Computed values

compound, space group, method, E_form [eV/atom], expt.
PbHf(BO3)2, R-3, r²SCAN, -2.73, -
TlLa2CuW4O16, P1, HSE, -2.33, -
double perovskite Sr2LaBiO6, -, r²SCAN, -2.60, -
In2GeTe, "I-42d, no. 122", r²SCANh, -0.27, -
α-gallium fluoride, -, r²SCAN, -2.90, formation enthalpy -1163 kJ/mol (hexagonal)
HfZr2N2H, "P-3m1, no. 164", r²SCAN+rVV10, -1.51, -
Pd12PtCu6, "R-3, no. 148", r²SCAN, -0.07, -
chalcostibite copper antimony disulfide, -, r²SCAN+rVV10, -0.33, "formation enthalpy -127 kJ/mol (at 298 K, by electromotive force measurements)"
YFe5B2, "Immm, no. 71", r²SCAN, -0.22, -
HfSnTe4, "Cmc2_1, no. 36", r²SCAN+rVV10, -0.57, -
Ta3Zn2N, "P4_132, no. 213", r²SCAN, -0.62, -
Ag2CdSiTeSe3, "Cm, no. 8", r²SCAN+rVV10, -0.34, -
MoNiP2, P63/mmc, r²SCAN, -0.63, -
Ti8C3N2, "C2/m, no. 12", r²SCAN, -1.18, -
SrMg4Ag2, "I4/mmm, no. 139", r²SCAN, -0.06, -
BeZnSn2As4, "I-4, no. 82", HSEsol, -0.25, -
MgNi2Sn2, "Cmcm, no. 63", r²SCAN, -0.02, -
Ta3Ge, P42/n, r²SCAN+rVV10, -0.34, -
SmZnGa, "P6_3/mmc, no. 194", r²SCAN, -0.65, -
Cu3CdNi4V16O48, C2, HSE, -2.14, -
Ca2Ta2O7, Fd-3m, HSE, -3.14, -
Y12Bi3NbO28, "C2/m, no. 12", r²SCANh, -3.16, -
Sc5Al, Cmcm, r²SCAN, -0.16, -
Th2BiP, "R-3m, no. 166", r²SCAN, -1.28, -